First-principles data

Task: estimate the hybrid DFT (HSE06) result for Sc2Se in P-3m1.
Answer: density of states within about 0.2 eV of the Fermi level 0.917 states/eV per atom and mean Fermi velocity 2.977 10⁵ m/s

Task: estimate the DFT (PBEsol) result for Al1 La2 Rh3 in R-3m, #166 (remark: without LO-TO splitting).
Answer: highest zone-center phonon frequency 343 cm-1

Q: What does hybrid DFT (HSE06) give for Ga1 N3 Sc2 in P-3m1, #164 (+1% (0001) biaxial strain)?
A: The calculated smallest direct gap is 3.238 eV.

Q: What does DD-RSH-CAM give for MgZn2O3 in I4/mmm (+1.5% biaxial strain in the (001) plane)?
A: The calculated smallest direct gap is 5.417 eV.
In the lab, MgZn2O3 (alloy, P63mc) shows a band gap of 3.99 eV (film, optical transmission).